Simulation summary

Compound, Symmetry, System, Method, Remark, Volume per atom [Å³ per atom], experiment
ordered Ga0.2Al0.8N, I-4, "ε_[110] = +2%, uniaxial", DFT (PBEsol), -, 10.7, -
Cu3Mg2SbO6, R-3c, -1.6% isotropic strain within the (10-10) plane, DFT (PBEsol), -, 11.7, -
AlZn2NSe2, Cmc21, -, PBEsol+D3(BJ), -, 17.5, -
CS2, Pa-3, under an applied pressure of 1.5 GPa, SevenNet-0+D3(BJ) (machine-learned potential), -, 24.6, -
Mg2Pb3Se3S2, Imm2, -0.75% uniaxial strain along [100], DFT (PBEsol), -, 24.2, -
Ir-Al compound IrAl8, I4/mmm, under an applied pressure of 5 GPa, DFT (r2SCAN), -, 14.6, -
ordered Mg0.5Zn0.5S0.5Se0.5, P2/m, under an applied pressure of 6 GPa, PET-OMat-S (machine-learned potential), -, 17.4, -
SiF4, C2/c, -, rev-vdW-DF2, doubtful: two programs disagree under rev-vdW-DF2, 14.6, SiF4 (I-43m): volume = 15.83 Å³/atom (diffraction)